DFT results

MgZnO2 (Pmmn), at 8 gigapascals by PBEsol → average volume per atom 9 Å³ per atom
BeCaSnSiP4 (I-4) by PBEsol → modulus of rigidity (Hill average) 6.24 GPa, Hill-averaged Young's modulus 18.15 GPa, elastic stiffness coefficient c11 76.40 GPa, elastic stiffness coefficient c12 55.99 GPa, elastic stiffness coefficient c13 59.60 GPa
Sc2InN (R-3m) by PBEsol → (ρλ)_avg over directions 12.97 10⁻¹⁶ Ω m², ρ_0λ within the basal plane 10.07 10⁻¹⁶ Ω m², bulk resistivity × MFP, c direction 30.52 10⁻¹⁶ Ω m², Poisson's ratio (Voigt–Reuss–Hill average) 0.233, v_L (polycrystal) 6.079 km/s, transverse wave speed c_T in a polycrystalline solid 3.587 km/s
In4SiO8 (C2/m) by HSE06 (remark: without LO-TO splitting) → top zone-centre optical mode 914 cm⁻¹
MnP-type NiSi (Pnma) by PBEsol → λ_ep 0.204, electron mean free path (EMFP) at 300 K 15.58 nm
KAg3Se2 (P-3m1) by PET-MAD-S 1.6 (machine-learned potential) → formation energy from the elements -0.5 eV atom⁻¹
Cs2SbOCl5 (I4mm) by r2SCAN → theoretical density 3.519 g cm⁻³, average distance from each atom to its closest neighbor 2.583 Å, lattice parameter along the a axis 7.172 Å, unit-cell parameter c 10.65 Å, mean radius of the first coordination shell around the antimony site 1.836 Å
Cs2AgBiBr6 (Fm-3m), at 2 GPa by r2SCAN → theoretical E_gap 1.5 eV [observed: Cs2AgBiBr6 (double perovskite, Fm-3m): band gap = 2.19 eV (earlier high-pressure experiment)]
HgZn2CdSSe3 (Cm) by HSE06 → formation energy from the elements -0.7 eV atom⁻¹
GaAlB2N4 (R3m) by PBEsol → transverse wave speed c_T in a polycrystalline solid 5.614 km/s, elastic Debye temperature θ_D 916.5 K
AlN (F-43m), +1.2% shear strain between [001] and [110] by PBEsol → lowest optical phonon frequency at Γ (imaginary shown as negative) 644.7 cm⁻¹
YScV2O8 (I-4) by HSE06 → theoretical E_gap 4.1 eV